In experiments on Co3B (Pnma), the ordered moment is 1.116 μB (for Co, saturation magnetization) and the saturation moment per atom is 0.833 μB (Fe3C type). Co3B (space group Pnma, orthorhombic) was studied in DFT-r2SCAN, where its largest atomic moment equals 1.52 μB, its magnetisation equals 1.34 T and its size of the spin polarisation at Fermi level equals 62 %.

PdCa9 (space group P6_3/mcm, hexagonal) was studied in DFT-r2SCAN (remark: the magnetic order is undecided), where its largest atomic moment equals 0.06 μB, its magnetisation equals 0.00 T and its size of the spin polarisation at Fermi level equals 0.00 %.